Au<sub>9</sub>Ni<sub>2</sub>Pt (C2/m) by HSE06 => calculated band gap 0.00 eV
Pd5Ge2Si3 (P4/mmm), on the lattice of Ru5Ge2Si3 by r2SCAN => calculated band gap 0.00 eV
BiNbO4 (Cmc21), +2.25% uniaxial strain along [010], other dimensions held by HISS => calculated band gap 4.30 eV; vs experiment: unstrained BiNbO4 (phase not stated): band gap = 2.6 eV
Pt<sub>4</sub>Sb<sub>4</sub>Sc<sub>3</sub>Y (P-43m) by LDA => calculated band gap 0.66 eV
N<sub>4</sub>ScZr<sub>3</sub> (Pm-3m) by HISS => calculated band gap 0.00 eV
CsF<sub>6</sub>HHf (P1), same cell size and shape as TlHHfF<sub>6</sub> by r2SCAN => calculated band gap 8.03 eV
AlInO<sub>6</sub>TiZn (R3) by evGW@r2SCAN => calculated band gap 5.97 eV
IrSnTe4 (C2/m), +3% uniaxial strain along [001] by HSE06 => calculated band gap 0.00 eV
AgIn<sub>2</sub>NiPd (P3m1), under 12 GPa by HSE06 => calculated band gap 0.00 eV
Ba2MgTe2Cl2 (I4/mmm) by GW (G0W0 from HSE06) => calculated band gap 3.04 eV
BaScLiSSe2 (Cmcm) by evGW0@r2SCAN => calculated band gap 2.84 eV
B<sub>2</sub>TiZr (Amm2) by HSE06 => calculated band gap 0.00 eV
BaPbCu4O6 (C2/m) by HSE06 => calculated band gap 0.00 eV
AgNaRb<sub>2</sub>S<sub>4</sub>Ti (C222) by HSE06 => calculated band gap 2.85 eV
CsSe<sub>4</sub>TlY<sub>2</sub> (P-6m2), -0.5% [0001] uniaxial strain by HSE06 => calculated band gap 2.31 eV
AgAu<sub>2</sub>F<sub>2</sub>S (Immm) by r2SCAN => calculated band gap 0.00 eV
Al<sub>2</sub>GeO<sub>6</sub>Zr (P-3m1) by PBEsol => calculated band gap 0.00 eV
InAlP2 (P3m1), -1.5% uniaxial strain along [0001] by MS2 => calculated band gap 1.89 eV; vs experiment: Al0.5In0.5P (alloy, F-43m): smallest direct gap = 2.69 eV (film, 5 K)
AuKS<sub>3</sub> (C2/c) by rSCAN => calculated band gap 2.02 eV
AuBr<sub>3</sub>ClRb<sub>2</sub> (Amm2) by LDA => calculated band gap 0.00 eV
Ba<sub>2</sub>CdSn<sub>2</sub>Zn (C2/m) by HISS => calculated band gap 0.00 eV
K2NiF4-type F<sub>4</sub>MgRb<sub>2</sub> (I4/mmm) by PBEsol => calculated band gap 6.41 eV
Te<sub>2</sub>Zr (R-3m), -2.4% [11-20] uniaxial strain by HSE06+D3(BJ) => calculated band gap 0.00 eV
CdHg3Zn2Se6 (P3m1) by PBEsol+D3(BJ) => calculated band gap 0.00 eV
Ca<sub>2</sub>S<sub>3</sub>Sr (P-3m1) by LDA => calculated band gap 2.37 eV
orthorhombic GeMgN<sub>2</sub> by HSEsol => calculated band gap 4.08 eV; vs experiment: GeMgN2 (Pna21): band gap = 4.28 eV (film, optical transmittance)
AuPdScZn (F-43m) by r2SCAN => calculated band gap 0.00 eV
GeNb<sub>2</sub>SiTa<sub>2</sub> (P4mm), same cell size and shape as Ta<sub>2</sub>Zr<sub>2</sub>GeSi by HISS+SOC => calculated band gap 0.00 eV
Ag<sub>2</sub>GaLuS<sub>4</sub> (I-4) by HSE06 => calculated band gap 2.75 eV
TaRuN (P4/nmm) by HSE06 => calculated band gap 0.00 eV
MgCdHg4Te6 (P3m1), +1.5% biaxial strain in the (0001) plane, other dimensions held by WC => calculated band gap 0.00 eV
Ir<sub>3</sub>Ru (Pmmm) by HSE06 => calculated band gap 0.00 eV